Computed values

Within r2SCAN+rVV10, Cu2MgGeTe4 [I-42m] is found to have a calculated density of 5.44 g/cc, an E_hull (compound itself excluded from the hull) of 31 meV/atom and a cohesive energy of 3.33 eV atom⁻¹.
Within r2SCAN+U, MgVO3 [Imma] is found to have an incompressibility of 113 GPa.
Within PBEsol, orthorhombic HgAu₃V₁₀Nb₂ [Pmmm, #47] (remark: the magnetic order is undecided) is found to have a net magnetization of 0.2 μB/atom.
Within r2SCAN+rVV10, orthorhombic MoTaSe₄ [Pmmn, #59] is found to have a net magnetization of 0.0 μB/atom.
orthorhombic AuZnF₃ [Pmma, #51] was studied in r2SCAN, where its calculated density equals 7.16 g/cc, its E_hull (compound itself excluded from the hull) equals 126 meV/atom and its cohesive energy equals 3.26 eV atom⁻¹.
Within r2SCAN+rVV10, triclinic Sn₄YCsS₁₀ [P1̄, #2] is found to have an incompressibility of 31 GPa.
trigonal Ta₆Hf₅Ba₄Li₂O₂₃ [P3̄m1, #164] was studied in r2SCAN, where its calculated density equals 9.18 g/cc, its E_hull (compound itself excluded from the hull) equals 82 meV/atom and its cohesive energy equals 7.02 eV atom⁻¹.
Mg2V3O8 [P63mc] was studied in r2SCAN+U (remark: the magnetic order is undecided), where its largest atomic magnetic moment equals 0.81 μ_B, its μ_0M_s equals 0.26 T and its energetic preference for ferromagnetism over the lowest-lying alternative ordering equals 0.0 meV per magnetic atom.
Within r2SCAN+rVV10, monoclinic GaAg₃I₄ [Cm, #8] is found to have a net magnetization of 0.0 μB/atom.
orthorhombic IrRuO₅ [C222₁, #20] was studied in r2SCAN+U+rVV10, where its calculated density equals 8.44 g/cc, its E_hull (compound itself excluded from the hull) equals 97 meV/atom and its DOS at E_F equals 0.45 per eV per atom.
Within r2SCAN, orthorhombic InAgY [Pnma, #62] (no spin) is found to have a volume of 24 Å^3/atom.
Within r2SCAN, cubic Sr₂LiBrO₆ [Fm3̄m, #225] is found to have a calculated energy band gap of 1.5 eV.
Within r2SCAN+U, orthorhombic TiFe₃O₆ [Pna2₁, #33] is found to have a largest atomic magnetic moment of 3.92 μ_B, a μ_0M_s of 0.00 T and an energetic preference for ferromagnetism over the lowest-lying alternative ordering of -133 meV per magnetic atom.
In the lab, MgO (Fm-3m) shows a volume of 9.28 Å³/atom (77 K, diffraction). Within r2SCAN, tetragonal magnesium monoxide [P4₂/mnm, #136] is found to have a volume of 12 Å^3/atom.
The (100) surface of Li2SnTe3 [Cmc21] was studied in r2SCAN+rVV10, where its VBM depth below vacuum equals 5.5 eV.
Within r2SCAN+rVV10, AgBi2GaO5 [P4/nmm] is found to have a formation enthalpy of -1.2 eV atom⁻¹.